Calculated properties

We ran r²SCAN on Cu3SbTe4 (No. 121) and found that its density ρ is 6.12 g/cc, its energy relative to competing phases is 10 meV/atom, its atomisation energy per atom is 3.00 eV/atom and its DOS at the Fermi level is 0.26 per eV per atom.

When rhombohedral LAO is calculated with HSE06, the calculated minimum vertical gap between the valence and conduction bands is 5.37 eV and the calculated SOC-corrected band gap is 5.31 eV. In the lab, it shows a band gap of 5.6 eV (single crystal, optical measurement).

When the (11-24) surface of Cu2SiSe3 (P31) is calculated with r2SCAN+D4, the surface energy γ is 0.50 J/m^2.

We ran r2SCAN+rVV10 on cinnabar-type HgSe (P3221) and found that its density ρ is 8.89 g/cc, its energy relative to competing phases is -157 meV/atom and its atomisation energy per atom is 1.98 eV/atom. When HgSe (F-43m) is measured, the cohesive energy is 344 kJ/mol (heats of formation). When HgSe (cubic, F-43m) is measured, the density is 8.21 g/cm³ (298 K).

We ran r²SCAN on crednerite MnCuO2 and found that its density ρ is 5.46 g/cc, its energy relative to competing phases is -3 meV/atom and its atomisation energy per atom is 4.72 eV/atom. In the lab, MnCuO2 (C2/m) shows a density of 5.3 g/cm³ (crednerite).

We ran r2SCAN's bands fitted to HSE06's (with spin-orbit coupling) on cesium nitrate (No. 59) and found that its band-gap energy of the bands employed, from HSE06 with spin-orbit coupling (SOC) is 5.21 eV.

When a TaMgLaSrO6(0 1 0) slab (No. 4) is calculated with r²SCAN, the surface energy γ is 1.47 J/m^2.

We ran r²SCAN on CuIr2Te4 (Fd-3m) and found that its density ρ is 9.40 g/cc, its energy relative to competing phases is 7 meV/atom, its atomisation energy per atom is 4.18 eV/atom and its DOS at the Fermi level is 0.59 per eV per atom.

When kesterite-type ZnAg2GeS4 (bands: hse06, direction: fastest, kelvin: 300, field: 100, length: 50, height: 0.28) is calculated with ensemble Monte Carlo (on r2SCAN's valleys corrected by HSE06, with an input set by hand) (remark: with an input chosen by hand), the average electron transit velocity for the first 50 nm traveled in a 100 kV/cm field is 1.30 10⁷ cm/s and the electron mobility parallel to the electric field (Monte Carlo) is 590 cm2/V·s.

We ran r2SCANh on lanthanum heptatantalate (No. 188) and found that its calculated bandgap energy is 4.54 eV.

We ran r²SCAN on ScCuSrSe3 (No. 63) and found that its density ρ is 5.28 g/cc, its energy relative to competing phases is -29 meV/atom and its atomisation energy per atom is 4.58 eV/atom.

We ran PBEsol on Sn4As3 (No. 166) and found that its calculated bandgap energy is 0.00 eV. Measurements on it find a band gap of 0 eV (laitakarite type, a metal, no gap).

We ran PBEsol+DMFT at 600 K with no U on the anions on manganese orthoborate (No. 58) and found that its photon energy at which an insulator's DMFT absorption coefficient reaches 5 μm⁻¹ is 4.8 eV, its α(633 nm) from DMFT is 0.0 per μm, its reflectivity at 633 nm (DMFT) is 9 %, its energy gap of the paramagnetic state in the DFT+DMFT calculation of optical properties is 3.0 eV and its DMFT solar absorptance of an insulating film 200 nm thick is 0.00 %.

We ran r2SCANh on CdHg2Te2Se (No. 156) and found that its calculated bandgap energy is 0.25 eV.

When MgBON (No. 29) is calculated with HSE06, the enthalpy of formation is -1.82 eV/atom.

We ran r²SCAN on an InGeTe3(0001) slab (No. 162) and found that its VBM depth below vacuum is 5.53 eV.

When ZrSnO4 (P2/c) (temperature: 900, bands: hse06, carriers: electrons, doping: 19) is calculated with AMSET without the carriers' screening of phonons (r2SCAN's bands fitted to HSE06's, with spin-orbit coupling), the S (AMSET, ne = 10¹⁹ cm⁻³, T = 900 K) is -479 μV/K, the (S²σ)_max (n-type, T = 900 K, AMSET) is 6.2 μW/(cm K²), the n-type PF_max at 900 K (AMSET, best axis) is 9.6 μW/(cm K²), the thermoelectric power factor (PF) anisotropy ratio, best/worst axis, with electron doping optimised for the best axis (AMSET, T = 900 K) is 3.5 and the ZT at optimal n-type doping (T = 900 K, assumed κL) is 0.39.

When HfCaLi2F8 (No. 82) is calculated with HSE06, the calculated bandgap energy is 9.51 eV.

We ran Boltzmann equation in r2SCAN+rVV10 on ordered Mg0.5Hg0.5Se (No. 122) (temperature: 300) and found that its r2SCAN BTE lattice thermal conductivity at 300 K, averaged over x, y and z is 0.63 W m⁻¹ K⁻¹, its lattice thermal conductivity along the least conductive direction at 300 K (BTE, r2SCAN) is 0.60 W m⁻¹ K⁻¹, its max/min LTC anisotropy at 300 K (DFT-r2SCAN + BTE) is 1.12, its mean relative phonon linewidth at 300 K (BTE, r2SCAN) is 6.00 % and its off-diagonal share of the lattice thermal conductivity at 300 K from r2SCAN Boltzmann transport is 19.00 %.

We ran r2SCAN+rVV10 on ZnAlSbS (R3m) and found that its phononic thermal conductivity κph parallel to the crystallographic a axis at 300 K from the BTE at the r2SCAN level is 5.78 W m⁻¹ K⁻¹, its κL along b at 300 K (r2SCAN, phonon BTE) is 5.78 W m⁻¹ K⁻¹, its lattice thermal conductivity κL in the c direction at 300 K from the phonon BTE with the r2SCAN functional is 7.05 W m⁻¹ K⁻¹, its phonon mean free path at 50% cumulative lattice thermal conductivity at 300 K (BTE, r2SCAN) is 62.7 nm, its isotopically pure average lattice thermal conductivity at 300 K (r2SCAN, BTE) is 6.28 W m⁻¹ K⁻¹ and its τ_4ph⁻¹/τ_tot⁻¹ for heat-carrying modes (r2SCAN-BTE, T = 300 K) is 17.8 %.

When PdZrSb (No. 62) is calculated with PBEsol, the enthalpy of formation is -0.81 eV/atom.

When MnBa2Te3 (No. 62) (temperature: 500, grain: 50) is calculated with r²SCAN (remark: without scattering by spins), the lattice thermal conductivity along the most conductive direction at 500 K (BTE, r2SCAN) is 0.99 W m⁻¹ K⁻¹, the isotopically pure average lattice thermal conductivity at 500 K (r2SCAN, BTE) is 0.73 W m⁻¹ K⁻¹, the phononic thermal conductivity κph parallel to the crystallographic a axis at 500 K from the BTE at the r2SCAN level is 0.61 W m⁻¹ K⁻¹, the κL along b at 500 K (r2SCAN, phonon BTE) is 0.99 W m⁻¹ K⁻¹ and the lattice thermal conductivity κL in the c direction at 500 K from the phonon BTE with the r2SCAN functional is 0.59 W m⁻¹ K⁻¹.

When PdRhNb6 (No. 200) is calculated with r²SCAN, the net spin moment is 0.00 μ_B/atom.

When a Ga2Sr2O5(1 0 0) slab (No. 61) is calculated with r²SCAN, the VBM depth below vacuum is 4.87 eV.